Heusler YPd2Sn, at 5 gigapascals
functional: HSE06
volume: 18.5 Å³ per atom
expt.: YPd2Sn (Fm-3m) at ambient pressure: volume 18.81 Å³/atom (diffraction)

rhombohedral magnesium telluride (MgTe) (space group R3m, rhombohedral)
functional: PET-MAD-S 1.6+D3(BJ) (machine-learned potential)
volume: 33.1 Å³ per atom
expt.: MgTe (P63mc): volume 33.00 Å³/atom (diffraction)

cubic Rh4Sn3Pb5 (space group P-43m, cubic)
functional: PBEsol
elastic Debye temperature: 180.7 K

tetragonal Ag2BiGaS4 (space group I-4, tetragonal)
functional: RS-DDH+SOC
calculated band gap: 1.68 eV

rhombohedral NbMoCuAl3 (space group R3m, rhombohedral)
functional: PET-OMAD-S (machine-learned potential)
shear modulus (Hill average): 98.54 GPa
Young's modulus (Hill average): 244.5 GPa
elastic constant C11: 283.9 GPa
elastic constant C12: 84.67 GPa
elastic constant C13: 87.09 GPa
elastic constant C33: 331.5 GPa

Pb3ZnS3Te (space group Pm)
functional: rMS-RPBEl
formation energy: -0.35 eV per atom

rhombohedral Cd7SeTe6 (space group R3m, rhombohedral)
functional: PBEsol
electron effective mass: 0.05 electron masses

tetragonal MgAgVO4 (space group I-4, tetragonal)
functional: r2SCAN
electron effective mass: 1.39 electron masses

monoclinic Fr2Tl2I3Br (space group Pm, monoclinic)
functional: PBEsol
bulk modulus: 14 GPa

tetragonal Ca4BiSe2I (space group I4/mmm, tetragonal)
functional: PET-OMAD-S (machine-learned potential)
volume: 29.1 Å³ per atom

In3GaS3Se3 (space group R3), -3% biaxial strain in the (0001) plane
functional: HSE12
energy relative to the unstrained cell: 21.62 meV/atom
mean in-plane stress, positive in tension: -5.236 GPa

sinoite (disilicon dinitride oxide), uniaxially strained by -1% along [001]
functional: AK13
calculated band gap: 7.03 eV

NbCrCo (space group Imma), at 3 GPa
functional: PBEsol
density of states within about 0.2 eV of the Fermi level: 1.345 states/eV per atom

rhombohedral TlInBi2S4 (space group R-3m, rhombohedral), 1:1 superlattice
functional: LDA
volume: 24.6 Å³ per atom

rhombohedral Ga3B2As4Sb (space group R3m, rhombohedral)
functional: PET-MAD-S 1.6 (machine-learned potential)
volume: 20.0 Å³ per atom

orthorhombic Ba6Sr2CaZn3 (space group Cmm2, orthorhombic)
functional: PBEsol
remark: doubtful: it relaxed to a cell whose proportions differ from the given one's by over 8%
formation energy: -0.06 eV per atom

rhombohedral CaMgTi2O6 (space group R3, rhombohedral)
functional: LDA
remark: doubtful
hole mass (harmonic mean over directions): 1.914 m_e

tetragonal scheelite bismuth orthovanadate
functional: PET-OMAD-S (machine-learned potential)
bulk modulus: 131 GPa
expt.: BiVO4 (C2/c): bulk modulus 150 GPa

orthorhombic Ba2Ir2Zn (space group Immm, orthorhombic)
functional: WC
density of states within about 0.2 eV of the Fermi level: 0.775 states/eV per atom

ZnO (space group P3m1)
functional: rigid-ion Morse (force field)
remark: without LO-TO splitting
highest zone-center phonon: 672 cm⁻¹
expt.: ZnO (P63mc): highest zone-centre phonon 552 cm⁻¹ (the silent B1 mode, at 10 K, by inelastic neutron scattering, on a single crystal)

CaAg4P2 (space group R-3m)
functional: MACE-MPA-0 (machine-learned potential)
formation energy: -0.24 eV per atom

tetragonal CdHg2ZnTe4 (space group P-4m2, tetragonal)
functional: Stillinger-Weber (force field)
lowest optical phonon at the zone centre (negative if imaginary): 36.81 cm⁻¹

Pb3SnSe3Te (space group R3m)
functional: PBEsol
shear modulus (Hill average): 28.84 GPa
Young's modulus (Hill average): 72.74 GPa
elastic constant C11: 88.04 GPa
elastic constant C12: 25.09 GPa
elastic constant C13: 39.72 GPa
elastic constant C33: 71.56 GPa

triclinic MnAs4 (space group P-1, triclinic)
functional: PBEsol
density of states within about 0.4 eV of the Fermi level: 0.380 states/eV per atom
highest zone-centre vibration of the computed cell: 323.6 cm⁻¹

2H-WSe2 (space group P63/mmc)
functional: rVV10
remark: doubtful
lattice thermal conductivity along the c axis at 300 K: 2.793 W/(m K)
expt.: thermal conductivity 2.45 W/(m K) (along c, 295 K, time-domain thermoreflectance)

triclinic manganese(II) hexafluorotitanate (MnTiF6) (space group P-1, triclinic)
functional: HSE06
magnetic moment: 0.00 μB per atom

PdBaAs (space group P-6m2)
functional: PBEsol
elastic constant C13: 37.44 GPa
elastic constant C33: 90.66 GPa
elastic constant C44: 25.17 GPa
Poisson's ratio (Hill average): 0.328
longitudinal speed of sound in a polycrystal: 3.845 km/s
transverse speed of sound in a polycrystal: 1.944 km/s

monoclinic CsRb2Ir3S6 (space group Cm, monoclinic)
functional: HSE06
calculated smallest direct gap: 2.472 eV

hexagonal ZrNiCdAl (space group P-6m2, hexagonal), in the ZrNiAuAl lattice
functional: BLYP
calculated band gap: 0.00 eV

monoclinic MgCd2SeTe2 (space group Cm, monoclinic), at 4 gigapascals
functional: r2SCAN
longest distance from Mg to its first shell of neighbours: 2.719 Å
change in volume: -7.521 %

hexagonal Ti4ZnInN2 (space group P-6m2, hexagonal)
functional: BLYP
remark: doubtful: it includes the strain energy of another functional's geometry
formation energy: -1.00 eV per atom

trigonal Cd3Zn5S5Se3 (space group P3m1, trigonal)
functional: GAM
electron effective mass: 0.16 electron masses